Computed values

compound	space group	method	volume [Å³ per atom]	experiment
BiLa$_{3}$Ru	P6$_{3}$/mmc	r2SCAN+rVV10	29.8	-
AsNa$_{3}$S$_{4}$	I$\bar{4}$3m	r2SCAN	21.9	-
Ni$_{2}$RhTi$_{2}$	P4/mbm	r2SCAN	13.3	-
Sc6BiP2Se3	C2/m	r2SCAN	21.0	-
NbS$_{2}$Se$_{4}$W$_{2}$	R3m	r2SCAN+rVV10	20.3	-
Ba$_{2}$Cd$_{2}$Sb$_{4}$Th	C2/m	r2SCAN+rVV10	33.2	-
F$_{9}$Na$_{2}$Rb$_{3}$Sc	P$\bar{3}$m1	r2SCAN	16.1	-
S$_{3}$Zr$_{8}$	C2/m	r2SCAN	19.5	-
NbVIr6	P-6m2	r2SCAN	14.3	-
Y4ZnInO	Cmcm	r2SCAN	24.0	-
solid ethanol (C$_{2}$H$_{6}$O)	Pc	r2SCAN+rVV10	7.6	volume 8.29 Å³/atom (87 K, diffraction)
CdGePt$_{2}$	Pmmn	r2SCAN	18.4	-
CInNbV	P$\bar{3}$m1	r2SCAN	14.7	-
AtFr$_{3}$O	P6$_{3}$/mmc	r2SCAN+rVV10	42.5	-
BiGeLaRh$_{2}$	P4/nmm	r2SCAN	21.0	-
Ca$_{3}$Ni$_{3}$Zn	Cmcm	r2SCAN	19.7	-
Y2Ni2In	Cmmm	r2SCAN	20.3	-
SrTa2Nb2O6	P4/mmm	r2SCAN	12.7	-
As$_{2}$La$_{6}$P$_{3}$S	C2/m	r2SCAN+rVV10	27.9	-
Ce$_{2}$N$_{4}$NpZr	P2/m	r2SCAN	14.7	-
Al$_{6}$Au$_{12}$Mg	R$\bar{3}$	r2SCAN	17.5	-
Na3LiZn2H8	P-3m1	r2SCAN	11.3	-
BCr$_{5}$Ge$_{3}$	P6$_{3}$/mcm	r2SCAN	12.2	-
Cu$_{2}$Ge	I4/mmm	r2SCAN	13.2	-
Ag$_{3}$BaIn	I4mm	r2SCAN	26.2	-
AuCu$_{2}$Ga	P4/mmm	r2SCAN	13.8	-
CuF$_{8}$MnNa$_{2}$	Cmmm	r2SCAN+U	12.7	-
Ag$_{5}$RbS$_{3}$	P$\bar{6}$2c	r2SCAN	23.6	volume 22.70 Å³/atom (296 K, diffraction)
Ti4FeIr5	P4/mmm	r2SCAN	14.6	-
B$_{2}$TiW$_{2}$	P4/mbm	r2SCAN	11.2	-
Ge$_{2}$PtSe$_{3}$Y$_{6}$	C2/m	r2SCAN+rVV10	24.6	-
B$_{2}$CaPdPt$_{6}$Sr$_{2}$	R$\bar{3}$m	r2SCAN	17.1	-